orthorhombic Zr2Nb2CN3 (space group Cmmm, #65)
functional: PET-OMat-S (machine-learned potential)
lowest optical-branch frequency at the BZ center (negative for an imaginary mode): 28.62 cm^-1

monoclinic CaC2N2Se2 (space group C2/c, #15), uniaxial [010] strain of +3.6%, laterally clamped
functional: r2SCAN
lowest optical-branch frequency at the BZ center (negative for an imaginary mode): 46.32 cm^-1

trigonal InAl2NAs2 (space group P3m1, #156), (0001)-plane biaxial strain: -0.5%
functional: PBEsol
lowest optical-branch frequency at the BZ center (negative for an imaginary mode): 51.41 cm^-1

As4Se3 (space group R-3m)
functional: vdW-DF-cx
lowest optical-branch frequency at the BZ center (negative for an imaginary mode): 41.61 cm^-1

trigonal CaMoAsO6 (space group P312, #149)
functional: r2SCAN
lowest optical-branch frequency at the BZ center (negative for an imaginary mode): 123.4 cm^-1

In4P3As (space group Pmm2)
functional: PET-OMat-S (machine-learned potential)
lowest optical-branch frequency at the BZ center (negative for an imaginary mode): 53.71 cm^-1
lattice thermal conductivity at room temperature, averaged over x, y and z: 34.41 W/m-K
average κL at room temperature (isotopically pure): 34.52 W/m-K

trigonal LaAlSi2 (space group P-3m1, #164)
functional: PET-MAD-S 1.6 (machine-learned potential)
lowest optical-branch frequency at the BZ center (negative for an imaginary mode): 77.76 cm^-1

Sc4Au3In (space group R-3m), at 3 GPa
functional: HSE06
lowest optical-branch frequency at the BZ center (negative for an imaginary mode): 24.25 cm^-1

L12 AuCu3
functional: LDA
lowest optical-branch frequency at the BZ center (negative for an imaginary mode): 127.6 cm^-1

orthorhombic ordered Si0.5Ge0.125Sn0.375 (space group Cmm2, #35)
functional: HSE06
lowest optical-branch frequency at the BZ center (negative for an imaginary mode): 63.38 cm^-1

orthorhombic BaAg2SnS4 (space group I222, #23), -3.6% uniaxial deformation along [010]
functional: r2SCAN
lowest optical-branch frequency at the BZ center (negative for an imaginary mode): 47.95 cm^-1

trigonal KIrTe2 (space group P-3m1, #164)
functional: HISS
lowest optical-branch frequency at the BZ center (negative for an imaginary mode): 90.31 cm^-1

tetragonal HfZr5N6 (space group P4/mmm, #123)
functional: PBEsol
lowest optical-branch frequency at the BZ center (negative for an imaginary mode): 88.06 cm^-1
phonon contribution to the basal-plane electrical resistivity at room temperature: 11.30 uOhm cm
c-axis ρe-ph at room temperature: 13.84 uOhm cm
dimensionless electron–phonon coupling λel-ph: 0.678
electron MFP at room temperature: 6.024 nm

orthorhombic MnCo (space group Pmma, #51), (001)-plane biaxial strain: -0.5%
functional: PET-OMat-S (machine-learned potential)
lowest optical-branch frequency at the BZ center (negative for an imaginary mode): 164.8 cm^-1

trigonal RhPt2Sn2 (space group P-3m1, #164), cell parameters taken from RhPt2Ga2
functional: SevenNet-l3i5 (machine-learned potential)
lowest optical-branch frequency at the BZ center (negative for an imaginary mode): 74.46 cm^-1

α-quartz SiO2 (space group P3_221, #154)
functional: PBEsol
lowest optical-branch frequency at the BZ center (negative for an imaginary mode): 119.4 cm^-1
lattice thermal conductivity at room temperature, averaged over x, y and z: 4.952 W/m-K
in-plane (⊥ c) lattice thermal conductivity at room temperature: 3.938 W/m-K
c-axis phonon thermal conductivity κph at room temperature: 6.978 W/m-K
average κL at room temperature (isotopically pure): 4.961 W/m-K
lab value: thermal conductivity 7.69 W/(m K) (quartz), thermal conductivity 6.21 W/(m K) (single crystal, in the basal plane, 300 K, TPRC recommended value from compiled measurements), thermal conductivity 10 W/(m K) (quartz, single crystal, along c, 300 K)